DFT results

Calculations on KFeS2 in C2/c with r2SCAN yield a theoretical minimum direct band gap of 1.45 eV.
With HSE06, we obtain for Hf6Ga2O in Fm-3m a theoretical minimum direct band gap of 0.33 eV and a theoretical E$_g$ (with SOC) of 0.24 eV.
With HSE06, we obtain for SmS$_2$ in C2/m, #12 (remark: 4f levels left out) a theoretical minimum direct band gap of 3.02 eV.
Calculations on InGeSe in R$\bar{3}$m, #166 with r2SCAN yield a theoretical minimum direct band gap of 0.46 eV.
With HSE06, we obtain for Cd$_4$HgMg$_4$S$_9$ in P3m1, #156 a theoretical minimum direct band gap of 1.73 eV.
Calculations on Cs$_3$Hf$_3$Ge$_3$TaO$_{16}$ in R3m, #160 with r2SCANh yield a theoretical minimum direct band gap of 5.39 eV, a ρ of 4.78 g cm⁻³ and a formation energy ΔE$_{cp}$ relative to the most competing phases of 19 meV atom⁻¹.
With HSE06, we obtain for Zr$_4$MgN$_6$ in C2, #5 a theoretical minimum direct band gap of 2.14 eV and a formation energy ΔE$_{cp}$ relative to the most competing phases of 48 meV atom⁻¹.
With HSE06, we obtain for titanite-type CaGe$_2$O$_5$ in C2/c, #15 a theoretical minimum direct band gap of 4.75 eV.
Experimentally, GaZnGeN3 (alloy, P63mc) has a band gap of 3.03 eV (diffuse reflectance). With HSE06, we obtain for GaZnGeN$_3$ in C222$_1$, #20 a theoretical minimum direct band gap of 2.95 eV, a theoretical E$_g$ (with SOC) of 2.95 eV, a ρ of 6.10 g cm⁻³ and a formation energy ΔE$_{cp}$ relative to the most competing phases of 16 meV atom⁻¹.
Calculations on TiAl$_2$BeO$_6$ in Pnma, #62 with r2SCAN+U yield a theoretical minimum direct band gap of 3.99 eV.
Calculations on AuZnCuSiTe$_4$ in I$\bar{4}$, #82 with HSE06+D3 yield a theoretical minimum direct band gap of 0.92 eV and a formation energy ΔE$_{cp}$ relative to the most competing phases of 38 meV atom⁻¹.
With HSE06, we obtain for In$_2$AgCsTe$_4$ in P3$_1$21, #152 a theoretical minimum direct band gap of 0.94 eV.
Calculations on MgSiTeO$_6$ in P4$_2$nm, #102 with HSE06 yield a theoretical minimum direct band gap of 3.61 eV and a theoretical E$_g$ (with SOC) of 3.62 eV.
Calculations on Cs2CdSiSe4 in Pca21 with HSE06 yield a theoretical minimum direct band gap of 2.98 eV.
With HSE06, we obtain for ZnCuTmS$_3$ in R3m, #160 (remark: 4f levels left out) a theoretical minimum direct band gap of 2.71 eV and a theoretical E$_g$ (with SOC) of 1.85 eV.
Calculations on AlTlSiO$_4$ in P6$_3$, #173 with r2SCAN yield a theoretical minimum direct band gap of 4.85 eV.